DFT results

| Crystal | Space group | Functional | Result | experiment |
|---|---|---|---|---|
| CaAgIn4 | No. 63 | r2SCAN meta-GGA | Ca 3d partial density of states at the Fermi level per eV per Ca atom 0.27; Ag 4d partial density of states at the Fermi level per eV per Ag atom 0.043; In 5s partial density of states at the Fermi level per eV per In atom 0.085; In 5p partial density of states at the Fermi level per eV per In atom 0.24 | - |
| Ga2S3 | No. 166 | GW (G0W0@r2SCAN) | computed Eg^dir 1.57 eV; quasiparticle weight at the valence band maximum 0.75; quasiparticle residue at the bottom of the conduction band 0.78; computed SOC-corrected band gap 1.15 eV; computed direct gap Eg,dir with spin-orbit coupling included 1.57 eV | Ga2S3 (Cc): band gap = 3.2 eV; Ga2S3 (monoclinic, Cc): band gap = 3.05 eV (single crystal, 300 K, thermoreflectance) |
| HfCo6As4 | No. 187 | r2SCAN meta-GGA | largest spin magnetic moment in an atom-centered sphere 1.02 μ_B | - |
| Fr3AuCl2 | No. 71 | r2SCAN+rVV10 shifted to the HSE06 gap | refractive index at 589 nm for light polarized along a 1.90; RI at 589 nm (along b) 1.95; real part of the refractive index for E ∥ c at 589 nm 1.90 | - |
| NiTeF6 | No. 148 | r2SCAN+U | number of electrons in occupied 2p states per F atom 5.6; DOS-weighted average of E − E_VBM over occupied F 2p states -4.07 eV | - |
| Nb10Si7 | No. 162 | r2SCAN meta-GGA | average Bader charge of Nb 0.84 e; average Bader charge of Si -1.20 e | - |
| W6PCl17 | No. 5 | r2SCAN+U+rVV10 | volume 23.6 Å³ per atom | - |
| Th3B2C3 | No. 10 | r2SCAN meta-GGA | elastic tensor component C44 61.5 GPa; elastic tensor component C55 81.1 GPa; elastic tensor component C66 97.1 GPa; elastic tensor component C15 -13.8 GPa; elastic tensor component C25 6.0 GPa; elastic tensor component C35 -25.8 GPa | - |
| Ta6O | No. 12 | r2SCAN meta-GGA | average Bader charge of Ta 0.24 e; average Bader charge of O -1.43 e | - |
| Ba2BiNbO6 | No. 12 | r2SCAN meta-GGA | rigidity modulus 43.4 GPa; modulus of elasticity 117 GPa; Poisson's ratio 0.35; ρ 7.08 g/cm3; bulk modulus (K) 133 GPa; universal elastic anisotropy (AU) 1.2 | - |
| LaRu2SbN | No. 63 | r2SCAN meta-GGA | unscreened Drude plasma energy 3.07 eV; lowest bare plasma energy over all polarisations 2.59 eV; lowest-energy plasmon 8.93 eV; solar-weighted absorptance of an optically thick sample 49 %; light transmittance τv of a 10 nm layer 23 %; energy width ΔE of the hyperbolic window 0.00 eV | - |
| MgZn2Ga3 | No. 166 | r2SCAN meta-GGA | unscreened Drude plasma energy 7.49 eV; lowest bare plasma energy over all polarisations 5.63 eV; lowest-energy plasmon 13.25 eV; plasmonic figure of merit −ε′/ε″ at 633 nm 1.5; solar-weighted absorptance of an optically thick sample 16 %; light transmittance τv of a 10 nm layer 12 % | - |
| Mg3Pd12Au | P4/mmm | r2SCAN meta-GGA | Pd 4d partial density of states at the Fermi level per eV per Pd atom 1.07; Au 5d partial density of states at the Fermi level per eV per Au atom 0.14 | - |
| Ni3Zn2As | No. 166 | r2SCAN meta-GGA | ε″ (interband, 3 eV) 12; ε″ (interband, 5 eV) 10 | - |
| Zn2InGa6 | No. 12 | r2SCAN meta-GGA | resistivity × MFP, worst axis 13.7 ×10⁻¹⁶ Ω m² | - |
| Mg4TiNb3N8 | No. 166 | r2SCAN meta-GGA | computed band-gap energy 0.00 eV | - |